Compound & Space group & Method & Result & expt. \\
\hline
HfTi2Ru3 & P4/mmm & DFT (r2SCAN) & electrical resistivity due to phonon scattering at 300 K in the direction of highest conductivity, calculated with r²SCAN 6.11 μΩ·cm; maximum-to-minimum directional resistivity ratio from the r²SCAN functional 1.04; r2SCAN electron-phonon resistivity at 77 K in the Ziman approximation 0.66 μΩ·cm; r2SCAN relative temperature coefficient of the electron-phonon resistivity, d(ln ρ)/dT, at 300 K 0.386 % per K; Drude transport lifetime τ$_{tr}$ at T = 300 K 41.0 fs; Drude plasma frequency calculated with r2SCAN 4.39 eV & - \\
HfGa$_{2}$ & Imma, no. 74 & DFT (r2SCAN) & electrical resistivity due to phonon scattering at 300 K in the direction of highest conductivity, calculated with r²SCAN 21.01 μΩ·cm; maximum-to-minimum directional resistivity ratio from the r²SCAN functional 1.26; r2SCAN electron-phonon resistivity at 77 K in the Ziman approximation 3.91 μΩ·cm; r2SCAN relative temperature coefficient of the electron-phonon resistivity, d(ln ρ)/dT, at 300 K 0.358 % per K; τ$_{Drude}$ (300 K, r2SCAN) 22.0 fs; Drude plasma frequency calculated with r2SCAN 3.11 eV & - \\
ThZnSi & P63/mmc & DFT (r2SCAN) & electrical resistivity due to phonon scattering at 300 K in the direction of highest conductivity, calculated with r²SCAN 17.35 μΩ·cm; maximum-to-minimum directional resistivity ratio from the r²SCAN functional 1.39; r2SCAN electron-phonon resistivity at 77 K in the Ziman approximation 3.16 μΩ·cm; r2SCAN relative temperature coefficient of the electron-phonon resistivity, d(ln ρ)/dT, at 300 K 0.36 % per K; τ$_{Drude}$ (300 K, r2SCAN) 30.5 fs; Drude plasma frequency calculated with r2SCAN 2.90 eV & - \\
YCoBN & P4/nmm, no. 129 & DFT (r2SCAN) & electrical resistivity due to phonon scattering at 300 K in the direction of highest conductivity, calculated with r²SCAN 16.11 μΩ·cm; maximum-to-minimum directional resistivity ratio from the r²SCAN functional 1.29; r2SCAN electron-phonon resistivity at 77 K in the Ziman approximation 1.08 μΩ·cm; r2SCAN relative temperature coefficient of the electron-phonon resistivity, d(ln ρ)/dT, at 300 K 0.457 % per K; Drude transport lifetime τ$_{tr}$ at T = 300 K 46.0 fs; Drude plasma frequency calculated with r2SCAN 2.47 eV & - \\
ZrSi2-type HfSi$_{2}$ & - & DFT (r2SCAN) & electrical resistivity due to phonon scattering at 300 K in the direction of highest conductivity, calculated with r²SCAN 12.09 μΩ·cm; maximum-to-minimum directional resistivity ratio from the r²SCAN functional 3.06; ρ$_{ph}$(77 K) from Ziman's resistivity formula 1.76 μΩ·cm; r2SCAN relative temperature coefficient of the electron-phonon resistivity, d(ln ρ)/dT, at 300 K 0.402 % per K; τ$_{Drude}$ (300 K, r2SCAN) 18.5 fs; Drude plasma frequency calculated with r2SCAN 3.97 eV & plasma energy 1.5 eV (Drude parameters from optical data collated by Nava et al.) \\
La$_{2}$Al$_{2}$I & P6$_{3}$/mmc, no. 194 & DFT (r2SCAN) & electrical resistivity due to phonon scattering at 300 K in the direction of highest conductivity, calculated with r²SCAN 23.05 μΩ·cm & - \\
SrCu$_{2}$Si$_{2}$ & I4/mmm, no. 139 & DFT (r2SCAN) & electrical resistivity due to phonon scattering at 300 K in the direction of highest conductivity, calculated with r²SCAN 7.76 μΩ·cm; maximum-to-minimum directional resistivity ratio from the r²SCAN functional 1.52; r2SCAN electron-phonon resistivity at 77 K in the Ziman approximation 1.32 μΩ·cm; r2SCAN relative temperature coefficient of the electron-phonon resistivity, d(ln ρ)/dT, at 300 K 0.384 % per K; τ$_{Drude}$ (300 K, r2SCAN) 14.3 fs; Drude plasma frequency calculated with r2SCAN 5.83 eV & - \\
MgZrRh$_{2}$ & Fm$\bar{3}$m, no. 225 & DFT (r2SCAN) & electrical resistivity due to phonon scattering at 300 K in the direction of highest conductivity, calculated with r²SCAN 10.25 μΩ·cm; maximum-to-minimum directional resistivity ratio from the r²SCAN functional 1; r2SCAN electron-phonon resistivity at 77 K in the Ziman approximation 1.59 μΩ·cm; r2SCAN relative temperature coefficient of the electron-phonon resistivity, d(ln ρ)/dT, at 300 K 0.364 % per K; τ$_{Drude}$ (300 K, r2SCAN) 38.8 fs; Drude plasma frequency calculated with r2SCAN 3.51 eV & - \\